Computed values

formula; space group; case; theory; atomic volume [Å^3/atom]; experiment
Co4Fe4N; I4/mmm; -; MACE-MPA-0 (machine-learned potential); 10.9; -
CoIrMo4Si2; P-4m2; -; r2SCAN; 14.0; -
Al5Pt2Ti; I4/mmm; -1.2% uniaxial strain along [100]; EAM (force field); 15.9; -
AlRu5W4; P4/mmm; -; r2SCAN; 14.5; -
Sn3Ru2La9; P-3m1; -; r2SCAN; 32.2; -
B3Al5As3Sb5; R3m; -; PET-MAD-S 1.6 (machine-learned potential); 22.8; -
MoTa7; P4/mmm; -; EAM (force field); 17.6; -
Ba2In2O5; Ima2; +2% uniaxial strain along [010]; PBEsol; 16.9; unstrained Ba2In2O5 (Ima2): volume = 16.97 Å³/atom (diffraction)
AlNi4Y2Si3; P-4m2; -1.6% biaxial strain in the (001) plane; PBEsol; 14.5; -
C20H10N2; P-1; at 3 GPa; PET-OMAD-S+D3(BJ) (machine-learned potential); 8.4; C20H10N2 (P-1) at ambient pressure: volume = 10.24 Å³/atom (100 K, diffraction)
NdZnAl; P-62m; -; PBEsol; 20.7; -
HfCu; Pm-3m; -; PET-OMat-S (machine-learned potential); 16.9; -
BiInSe2; R3m; R3m order with 55% unlike pairs; PBEsol; 27.8; -
GaInAu2Pt4; P4/mmm; -; r2SCAN; 16.2; -
Sn7In2; P-31m; -0.5% biaxial strain in the (0001) plane; r2SCAN; 27.1; -
Ga2MoTi3; Cmmm; -; HSE06; 15.5; -